Crystal; Space group; Case; Method; Remark; Result; experimental value
TaAuCuZn intermetallic; F-43m, No. 216; -; PBEsol; -; computed band gap 0.00 eV; -
In3GaP2As2; Amm2; +2.25% shear strain between [100] and [010]; PBEsol; "doubtful: the differences between the cells may be largely numerical noise or rounding; without LO-TO splitting"; highest optical phonon frequency at Γ 324 cm⁻¹; -
Nb6RuIr intermetallic; Pm-3, No. 200; -; r2SCAN; -; K0 229 GPa; -
magnesium gallium selenide MgGa2Se4; P-42m, No. 111; -; r2SCAN; -; computed band gap 1.74 eV; MgGa2Se4 (defect chalcopyrite-like, tetragonal, I-4): band gap 2.96 eV (powder, 300 K, UV-Vis-NIR diffuse reflectance)
rubidium cadmium chloride RbCdCl3; P63/mmc, No. 194; -; rev-vdW-DF2; -; electron effective mass 0.40 m_e; -
NaLiZnSnSe4; Pc, No. 7; -; DD-r2SCANH; -; computed smallest direct gap 3.072 eV; -
Nb2WMo intermetallic; Fm-3m, No. 225; -; optB88-vdW; -; computed band gap 0.00 eV; -
Mg2La4TlGaN2; I4/mmm, No. 139; -; PET-OMat-S (machine-learned potential); -; Debye temperature ΘD from the average sound velocity 285.9 K; -
Ti3Ru; Cmcm; -; sX-LDA; -; computed band gap 0.00 eV; -
LiSbF6; Fm-3m, No. 225; -; r2SCAN+D3(BJ)-ATM; -; "lowest optical phonon frequency at Γ (imaginary shown as negative) -57.24 cm⁻¹; average high-frequency dielectric constant 1.871; directionally averaged long-wavelength refractive index 1.368; Δn (ne − no) 0.000"; -
beryllium zinc selenide Be3Zn2Se5; R3m, No. 160; -; AM05; -; computed band gap 2.23 eV; -
GaAlS2Se; Cm, No. 8; -; PBEsol on HSE06 bands + SOC; -; "directionally averaged electron mobility at 300 K 227.3 cm² V⁻¹ s⁻¹; μe along the stress axis at 300 K 238.7 cm² V⁻¹ s⁻¹; mean electron mobility transverse to the applied stress at 300 K 221.6 cm² V⁻¹ s⁻¹; hole mobility μh at 300 K (averaged over directions) 15.57 cm² V⁻¹ s⁻¹; μh along the stress axis at 300 K 30.05 cm² V⁻¹ s⁻¹; 300 K mobility of holes averaged over directions perpendicular to the stress 8.334 cm² V⁻¹ s⁻¹"; -